crystal & space group & case & method & remark & result & observed \\
\hline
Ca$_{2}$Pt$_{7}$GaP$_{3}$ & I-4m2 & - & r²SCAN & - & bulk modulus K 165 GPa & - \\
La$_{4}$Ir$_{6}$O$_{19}$ & I23 & - & r²SCAN & - & calculated E$_{g}$ (direct) 0.26 eV & - \\
KCaFe4P4 & P4/mmm & - & r²SCAN & - & rigidity modulus 42 GPa; Young modulus 100 GPa & - \\
La4Mg3In & R-3m & - & r2SCAN+rVV10 & - & calculated energy band gap 0.00 eV & - \\
Gd$_{3}$InN & Pm-3m & neutral vacancy on the N sublattice (V$_{\mathrm{N}}$), N-rich growth conditions & r²SCAN & - & formation enthalpy 4.16 eV & - \\
Ba$_{8}$CaZn$_{7}$As$_{8}$F$_{8}$ & I-4m2 & - & PBEsol & - & magnetization M 0.00 μB per atom & - \\
BiInS$_{2}$ (100) surface & P2$_{1}$/m & - & the study of adsorption in HSE06 (starting from r2SCAN+rVV10's structures) & at this coverage & DFT-HSE06 adsorption energy of atomic hydrogen 0.84 eV & - \\
BaGe2P2 & P42mc & - & HSE06 & - & calculated E$_{g}$ (direct) 1.30 eV & - \\
ordered Ta$_{0.75}$Nb$_{0.25}$C (10-10) surface & P-6m2 & - & r²SCAN & - & surface energy per unit area 2.54 J/m^2 & - \\
NASICON-type NaHf$_{2}$(AsO$_{4}$)$_{3}$ & - & - & r2SCAN+rVV10 & - & bulk modulus K 89 GPa & - \\
Mo$_{5}$Ge$_{3}$ & I4/mcm & - & PBEsol & - & theoretical density 9.79 g/cm³; E$_{compound}$ − E$_{competing}$ phases 41 meV/atom; electronic DOS g(E$_{F}$) 0.56 per eV per atom & - \\
CaMgCu$_{4}$ & F-43m & - & r²SCAN & - & rigidity modulus 33 GPa; Young modulus 89 GPa & - \\
BaPdIn$_{2}$Sn (112) surface & I4mm & - & r²SCAN & on the Pd side of (112), O next to Ba, H to Ba and Pd & DFT-r2SCAN reaction barrier for H$_{2}$O dissociation from the adsorbed molecular precursor 0.91 eV; kinetic barrier to dissociative adsorption of H$_{2}$O gas with the r2SCAN meta-GGA 0.25 eV; transition-state (TS) energy for H$_{2}$O splitting at the r2SCAN level 0.251 eV & - \\
Mg$_{2}$TiSn(SO$_{4}$)$_{6}$ & R3 & - & DD-r2SCANH with spin-orbit coupling & - & calculated energy band gap 6.45 eV & - \\
Ho2Pd2Pb & P4/mbm & (210) surface & r²SCAN & - & workfunction 4.06 eV & - \\
TcSi23O48 & P1 & - & HSE06 & - & calculated energy band gap 2.85 eV & - \\
HfZn$_{4}$ & Imma & - & r²SCAN & - & theoretical density 9.37 g/cm³; E$_{compound}$ − E$_{competing}$ phases 34 meV/atom; cohesive energy of the solid 2.63 eV atom⁻¹; electronic DOS g(E$_{F}$) 0.41 per eV per atom & - \\
Zr$_{3}$N$_{2}$ (0001) surface & R-3m & slab: large & RPBE & - & DFT-RPBE adsorption energy E$_{ads}$ of H -1.287 eV & - \\
β-Ba$_{2}$TiO$_{4}$ & - & interstitial Li atom (Li$_{\mathrm{i}}$) & the study of a defect (r2SCAN, against HSE06's band edges, with one trapped carrier's self-interaction removed) & - & energy of formation of the defect with the Fermi energy at the gap centre, in the growth limit that favours it -0.95 eV; midgap interstitial formation energy E$_{form}$ relative to the elemental phase -1.07 eV & - \\
Mn15Ni16Bi & Fm-3m & - & r²SCAN & - & mean atomic volume 12.8 Å³/atom & - \\
BiCu$_{2}$O$_{4}$ & I4$_{1}$/a & - & r²SCAN & - & maximum magnetic moment on an individual atom 0.55 Bohr magnetons; magnetization 0.00 T & - \\
SnNb2Si(PO4)6 & R3 & (0001) surface & r²SCAN & may be polar & surface energy per unit area 1.23 J/m^2 & - \\
Ba2La3Si3O12F & P63/m & - & r²SCAN & - & formation enthalpy -3.54 eV atom⁻¹ & - \\
ordered ZnSe$_{0.8}$S$_{0.2}$ & R3m & - & r2SCAN+rVV10 & - & calculated energy band gap 1.90 eV & ZnSe0.8S0.2 (P63mc): band gap 2.84 eV (nanostructure, UV-vis absorption edge) \\
LiNbN2 & R-3m & (0001) surface & r²SCAN & - & surface energy per unit area 0.80 J/m^2 & - \\
Cs$_{3}$Ta(O$_{2}$)$_{4}$ & I-42m & - & r²SCAN & - & theoretical density 5.13 g/cm³; E$_{compound}$ − E$_{competing}$ phases 99 meV/atom; cohesive energy of the solid 4.30 eV atom⁻¹ & - \\
Cu$_{3}$POSe$_{3}$ & Cm & Ge at the Se position (Ge$_{\mathrm{Se}}$) & r2SCAN, against HSE06's band edges & - & acceptor CTL w.r.t. VBM 0.11 eV; deepest defect transition level, from the nearer of the VBM and CBM 0.41 eV & - \\
Ta$_{2}$VC$_{2}$ & R-3m & - & PBEsol & - & rigidity modulus 170 GPa; Young modulus 422 GPa & - \\
SnWO$_{4}$ & Pnna & - & HSE06 & - & magnetization M 0.00 μB per atom & - \\
PrMnGe & P4/nmm & - & r²SCAN & - & theoretical density 6.72 g/cm³; E$_{compound}$ − E$_{competing}$ phases -30 meV/atom; electronic DOS g(E$_{F}$) 0.06 per eV per atom & - \\
Sr2V3O9 & Cc & - & r²SCAN & - & theoretical density 4.23 g/cm³; E$_{compound}$ − E$_{competing}$ phases -3 meV/atom; cohesive energy of the solid 6.04 eV atom⁻¹ & - \\
Tc$_{2}$Co$_{3}$Al & Cmmm & - & r²SCAN & - & formation enthalpy -0.10 eV atom⁻¹ & - \\